formula	space group	system	method	room-temperature resistivity [μΩ cm]	measured
fluorite-type lanthanum dihydride	Fm-3m	-	r²SCAN	21.6	resistivity = 30 μΩ cm (295 K)
TaW3	Cmcm	-	r²SCAN	4.5	-
Sc2InS	R3m	-	PBEsol	27.4	-
HfZr3CN2	Imm2	on the lattice of HfNb3CN2	r²SCAN	46.0	-